| compound | space group | case | experiment | theory | V/N [A^3/atom] |
|---|---|---|---|---|---|
| copper(I) chromite (CuCrO2) | Cmcm | at 3 GPa | CuCrO2 (R-3m) at ambient pressure: volume = 10.91 Å³/atom (diffraction) | DFT-PBEsol | 10.2 |
| MoS6TiW | P3m1 | - | - | HSE06+D3(BJ) | 17.0 |
| BeS3SeZn3 | Pmm2 | - | - | vdW-DF3-opt2 | 18.9 |
| MgSe2Te3Zn4 | R3m | +2% uniaxial strain along [1-100] | - | DFT-PBEsol | 26.8 |
| Pb3Se4Sn | P4/mmm | - | - | DFT-HSE06 | 28.9 |
| strontium hafnium oxide (SrHfO3) | Cmcm | - | - | MACE-MPA-0 (machine-learned potential) | 13.9 |
| Cu2S3Si | Imm2 | - | - | HSEsol | 17.2 |
| AuHf4Zn | Cmmm | - | - | DFT-PBEsol | 19.5 |
| zirconium titanate (ZrTiO4) | Pc | - | - | PET-OMat-S (machine-learned potential) | 11.2 |
| CaInZn | I4/mmm | - | - | r2SCAN+SOC | 24.9 |
| zinc-blende indium(III) phosphide | F-43m | - | volume = 25.27 Å³/atom (diffraction) | OFR2 | 25.5 |
| Ag2KO4P | I-42m | - | - | CAM-B3LYP+SOC | 14.8 |
| ZrMo2O8 | Pmn21 | -0.8% biaxial strain in the (001) plane | unstrained ZrMo2O8 (Pmn21): volume = 17.87 Å³/atom (diffraction) | DFT-PBEsol | 17.8 |
| CSi7 | I-42m | - | - | vdW-DF2 | 18.1 |
| Ba2AlSi | Amm2 | - | - | vdW-DF2 | 36.7 |
| cobalt monoboride (CoB) | Pnma | +1.5% biaxial strain in the (010) plane | unstrained CoB (Pnma): volume = 7.86 Å³/atom (diffraction) | HSEsol | 7.4 |
| SrRu2SiP | I4mm | - | - | LAK | 18.5 |
| K3InNb2O8 | P-3m1 | - | - | DFT-r2SCAN | 16.6 |
| zinc-blende indium(III) antimonide | F-43m | +1% biaxial strain in the (001) plane | unstrained InSb (F-43m): volume = 34.12 Å³/atom (diffraction) | DFT-PBEsol | 35.0 |
| CdBeSeTe | Pmm2 | - | - | r2SCAN+D3(BJ)-ATM | 25.1 |
| rock-salt ZnTe | Fm-3m | - | ZnTe (F-43m): volume = 28.08 Å³/atom (diffraction) | MS2 | 22.4 |
| chalcopyrite ZnSnN2 | I-42d | -1% biaxial strain in the (001) plane | - | DFT-r2SCAN | 13.4 |
| NaK2TlBr4 | Cmmm | - | - | LAK | 33.8 |
| In5P2As3 | Cm | at 3 GPa | - | GFN1-xTB (tight binding) | 26.2 |